First-principles data

Calculations on trigonal RbAu3S2 in P-3m1 with HSE06 hybrid DFT yield a calculated smallest direct gap of 3.30 eV, a density ρ of 6.62 g/cm^3 and an energy above the lowest-energy combination of other phases of -28 meV atom⁻¹.
With HSE06 hybrid DFT, we obtain for trigonal HfMoO4(TeO3) in P3m1 a calculated smallest direct gap of 5.04 eV and a calculated SOC-corrected band gap of 4.90 eV.
Calculations on vacancy-ordered double perovskite Rb2TeBr6 in Fm-3m with HSE06 hybrid DFT yield a calculated smallest direct gap of 2.76 eV.
With r2SCAN meta-GGA, we obtain for hexagonal CaSe in P63/mmc a calculated smallest direct gap of 2.21 eV. In experiments on CaSe (Fm-3m), the smallest direct gap is 4.9 eV (at an unstated temperature).